Q: What does PBE0 give for the samarium oxide Sm2O3 (C2/m, no. 12)?
A: The cell volume per atom is 14.9 Å³/atom.
When Sm2O3 (C2/m) is measured, the volume is 14.97 Å³/atom (diffraction).

Q: What does PBE+D3 give for Cr (Im-3m, no. 229)?
A: The elastic constant C33 is 487 GPa, the elastic constant C44 is 107 GPa and the elastic constant C66 is 107 GPa.
In experiments on it, the C44 is 100.8 GPa (single crystal, 300 K).

Task: estimate the RPBE result for Zr5Pb3 (P63/mcm).
Answer: a-axis lattice constant 8.719 Å and c-axis lattice parameter 5.921 Å
When it is measured, a = 8.53 Å (Mn5Si3 type).

Q: What does r2SCAN+D4 give for RbBa2P5O15 (Pc, no. 7)?
A: The formation energy from the elements is -2.70 eV atom⁻¹.

Task: estimate the MS2 result for the rhenium boride ReB4 (P63/mmc, no. 194).
Answer: cell volume per atom 7.9 Å³/atom

Task: estimate the optB88-vdW result for Al (Fm-3m).
Answer: longitudinal sound velocity 6.09 km/s, transverse sound velocity 2.89 km/s and Debye temperature θD 379 K
Experimentally, it has a longitudinal speed of sound of 6374 m/s (293 K), a transverse speed of sound of 3.13 km/s (fcc, resonant ultrasound spectroscopy) and a Debye temperature of 428 K (fcc).

Q: What does LAK give for the indium iodide InI (Cmcm, no. 63)?
A: The formation energy from the elements is -0.66 eV atom⁻¹.
Experiment gives it a formation enthalpy of -27.8 kcal/mol (298 K).

Q: What does hybrid DFT (HSE06) give for HgSO4 (Pmn21, no. 31)?
A: The cell volume per atom is 13.1 Å³/atom.
In experiments on it, the volume is 12.65 Å³/atom (diffraction).

Q: What does r2SCAN+D4 give for PdCrO2 delafossite?
A: The a-axis lattice constant is 2.978 Å and the c-axis lattice parameter is 18.023 Å.
As measured, it has a = 2.923, c = 18.093 Å (delafossite, 300 K, hexagonal setting, synchrotron X-ray powder diffraction).

Q: What does hybrid DFT (HSE06) give for the Ce-In compound CeIn3 (Pm-3m, no. 221)?
A: The a-axis lattice constant is 4.727 Å.
Experimentally, it has a = 4.68 Å (AuCu3 type).

Task: estimate the an optimally tuned hybrid with spin-orbit coupling result for ferroelectric Sn2P2S6 (based on the r2SCAN crystal structure).
Answer: theoretical smallest direct band-gap energy Eg,dir 3.18 eV

Task: estimate the DFT (r2SCAN) result for the Pt-Cu compound PtCu3 (Pm-3m, no. 221).
Answer: formation energy from the elements -0.16 eV atom⁻¹
Experiment gives it a formation enthalpy of -43.19 kJ/mol (powder, direct synthesis calorimetry).

Task: estimate the rev-vdW-DF2 result for Ba2YCu4O8 (Cmmm).
Answer: bulk modulus B0 116 GPa
Experiment gives it a bulk modulus of 118 GPa (powder, neutron diffraction).

Q: What does LC-ωPBE give for CsCl-type CsBr (lattice parameters and atomic positions from r2SCAN+rVV10)?
A: The theoretical VBM–CBM gap is 10.88 eV.
When it is measured, the band gap is 7.3 eV.

Task: estimate the hybrid DFT (HSE06) result for 2H-MoSe2 (lattice parameters and atomic positions from r2SCAN+rVV10).
Answer: theoretical VBM–CBM gap 1.39 eV
Experimentally, MoSe2 (P63/mmc) has a band gap of 1.08 eV (2H, 300 K, photocurrent spectroscopy).

Task: estimate the BLYP result for crednerite (CuMnO2).
Answer: formation energy from the elements -1.37 eV atom⁻¹

Task: estimate the rVV10 result for Ag (Fm-3m).
Answer: a-axis lattice constant 4.170 Å
Experimentally, it has a = 4.08 Å.

Task: estimate the PBE0 result for NaCaB5O6(OH)6·5H2O (P-1, no. 2).
Answer: elastic constant C33 61.9 GPa, elastic constant C44 16.8 GPa and elastic constant C66 12.4 GPa

Task: estimate the DFT-PBEsol result for rutile-type MnF2 (remark: the highest polar mode's).
Answer: zone-centre transverse optical phonon frequency 347 cm-1

Q: What does revPBE+D3 give for CeCoIn5 (P4/mmm)?
A: The elastic constant C33 is 141 GPa, the elastic constant C44 is 44.3 GPa and the elastic constant C66 is 52.3 GPa.

Task: estimate the r2SCAN+D4 result for Nb2SnC MAX phase.
Answer: elastic constant C33 274 GPa, elastic constant C44 109 GPa and elastic constant C66 80.6 GPa

Q: What does optB88-vdW give for Ta (Im-3m, no. 229)?
A: The net magnetic moment μ is 0.00 Bohr magnetons per atom.

Q: What does DFT (r2SCAN) give for the rhenium phosphide Re2P (Pnma, no. 62)?
A: The formation energy from the elements is -0.31 eV atom⁻¹.

Task: estimate the DFT-PBE result for MgAl2O4 spinel (Fd-3m) (remark: the highest of several).
Answer: ωLO(Γ) 813 cm-1

Q: What does hybrid DFT (HSE06) give for paraelectric SbSI (Pnma)?
A: The formation energy from the elements is -0.33 eV atom⁻¹.
Measurements on SbSI (phase not stated) find a formation enthalpy of -25.4 kcal/mol (vapour pressure measurement).

Task: estimate the r2SCAN+U+rVV10 result for the cobalt bromide CoBr2 (P-3m1, no. 164).
Answer: cell volume per atom 24.7 Å³/atom

Task: estimate the PBE0 result for the nickel tungsten oxide NiWO4 (P2/c, no. 13).
Answer: theoretical VBM–CBM gap 4.85 eV
In experiments on it, the band gap is 2.97 eV (wolframite).

Task: estimate the BLYP result for cubic LaH2.
Answer: formation energy from the elements -0.64 eV atom⁻¹
Experiment gives LaH2 (Fm-3m) a formation enthalpy of -210 kJ/mol.

Q: What does PBE+D3 give for SnP2S6 (R3)?
A: The a-axis lattice constant is 5.995 Å and the c-axis lattice parameter is 19.193 Å.
Experimentally, it has a = 5.999, c = 19.424 Å (layered rhombohedral R3, hexagonal setting).

Q: What does DFT-PBE give for the barium vanadium oxide Ba3V4O13 (C2/c, no. 15) (remark: it relaxed far from the starting structure)?
A: The a-axis lattice constant is 15.933 Å, the lattice parameter b is 9.027 Å, the c-axis lattice parameter is 10.387 Å and the lattice parameter β is 109.80 °.
Experimentally, Ba3V4O13 (C2/c) has a = 16.107, b = 8.949, c = 10.171 Å (powder XRD, on the paper's own axes).

Q: What does r2SCAN+D3 give for Li2GeO3 (Cmc21, no. 36) (remark: the highest of several in any direction)?
A: The ωLO(Γ) is 911 cm-1.

Q: What does PBE0 give for melilite-type Ca2ZnSi2O7?
A: The theoretical VBM–CBM gap is 6.63 eV.